First-principles data

InGaP2 (Pmn21), (100) surface, 6.1 Å film / DFT-LDA / computed E_gap 1.12 eV; vs measured: bulk InGaP2 (phase not stated): band gap 1.8 eV
manganese bismuth telluride (MnBi2Te4) (No. 166), two-dimensional structure, 2-layer stack / DFT-LDA / computed E_gap 0.52 eV; vs measured: MnBi2Te4 (R-3m): band gap 0.06 eV (film, 2 layers, 7 eV laser ARPES)
ordered MgS0.5Se0.5(11-20) surface (No. 156), 8.3 Å thin film / HSE06@PBE / computed E_gap 4.00 eV
ordered Ga0.5Al0.5Sb0.25As0.75 (No. 42) / DFT-LDA / computed E_gap 0.44 eV
Li2GeO3 (Cmc21), (100) surface, 4.8 Å film / LAK / computed E_gap 4.47 eV; vs measured: bulk Li2GeO3 (Cmc21): optical gap 6.0 eV
ordered In0.5Ga0.5Se0.5Te0.5, two-dimensional structure / HSE06 hybrid DFT / computed E_gap 1.25 eV
iron nickel boride (FeNiB2) (No. 11), (010)-oriented surface, 10.6 Å thin film / DFT (PBEsol) (remark: doubtful) / computed E_gap 0.00 eV
ordered Ba0.5Sr0.5TiO3 (No. 225) / PBE+U / computed E_gap 2.02 eV; vs measured: Ba0.5Sr0.5TiO3 (alloy, Pm-3m): optical gap 3.2 eV (film, spin-coated at 8000 rpm on Si(100), annealed 850 C, reflectance Tauc plot)
ordered In0.8Ga0.2P0.6As0.4 (No. 8) / MS2 (remark: doubtful: the gap is so narrow that the bands may be crossed or inverted) / computed E_gap 0.14 eV
HgZnSSe (R3m) / HSE06 hybrid DFT / computed E_gap 1.25 eV
ordered In0.5Al0.5As0.5Sb0.5(11-20) surface (No. 160), 4.4 Å thin film / DFT (PBE) / computed E_gap 1.47 eV
MgNiO2 (R-3m), (10-10) surface, 3.5 Å film / DFT (PBE) / computed E_gap 0.56 eV
KO3Br (No. 160) / PBEsol+D3(BJ) / computed E_gap 3.75 eV
LaLuO3 (P3m1), (11-20) surface, 7.5 Å film / PBE0@PBE / computed E_gap 5.08 eV; vs measured: LaLuO3 (Pnma): optical gap 5.6 eV (at an unstated temperature, on a single crystal)
ordered W0.5Mo0.5, film with its surfaces parallel to the (010) planes, roughly 9 Å in thickness, a {110} face of the cubic parent, outermost molybdenum substituted with tantalum / SCAN / computed E_gap 0.00 eV
PbFCl-type BaFI(100) surface, 11.5 Å thin film / HSE06@PBE / computed E_gap 4.52 eV
1T-SnSe2 (No. 164) / PBEsol+D3(BJ) / computed E_gap 0.00 eV; vs measured: band gap 1.21 eV (1T layered hexagonal (trigonal), 77.6 K, scanning tunneling spectroscopy)
lanthanum copper indium oxide (LaCu2InO4) (No. 12), (010)-oriented surface, 5.5 Å thin film / r2SCAN meta-GGA / computed E_gap 1.33 eV
A-La2O3(0001) surface, 12.1 Å thin film / PBEsol+D3(BJ)+SOC / computed E_gap 3.94 eV; vs measured: bulk La2O3 (P-3m1): band gap 6.0 eV (approximate)
CuPt-ordered In0.5Ga0.5As (No. 160) / r2SCAN meta-GGA / computed E_gap 0.15 eV; vs measured: In0.5Ga0.5As (alloy, F-43m): band gap 0.75 eV
trigonal Te(0001) surface, 13.9 Å thin film / DFT (PBEsol) / computed E_gap 0.00 eV; vs measured: bulk Te (P3121): band gap 0.32 eV (300 K, direct)
InGaAlAs3 (Imm2), (010) surface, 6.2 Å film / HSE06@PBE / computed E_gap 0.88 eV
GeSb2Se4 (No. 160), two-dimensional structure, 1L / HSE06 hybrid DFT / computed E_gap 0.42 eV
nickel oxide (NiO) (No. 225), (001)-oriented surface, 6.1 Å thin film / DFT (PBE) (remark: not the ground state) / computed E_gap 0.00 eV; vs measured: bulk NiO (rocksalt (cubic), Fm-3m): band gap 4.0 eV
NiAs-type ScTe (P63/mmc), (10-10) surface, 7.0 Å film / DFT (PBEsol) / computed E_gap 0.00 eV
AgRu intermetallic (No. 187), (11-20)-oriented surface, 4.0 Å thin film / RPBE / computed E_gap 0.00 eV
Cu3Au-type ZrIr3(111) surface, 11.5 Å thin film / BLYP / computed E_gap 0.00 eV
ordered Mg0.2Cd0.6Zn0.2Te(11-20) surface (No. 160), 9.0 Å thin film / LAK / computed E_gap 2.23 eV
AgCuSn, (001) film, about 13 Å thick, with Pd for the outermost Sn / r2SCAN meta-GGA / computed E_gap 0.00 eV
WS2O (No. 123) / DFT (PBEsol) / computed E_gap 0.00 eV
ordered Hf0.25Zr0.75PI (No. 156) / HSEsol / computed E_gap 2.09 eV
mercury gallium aluminum telluride (HgGaAlTe4) (No. 5) / DFT (PBEsol) / computed E_gap 1.14 eV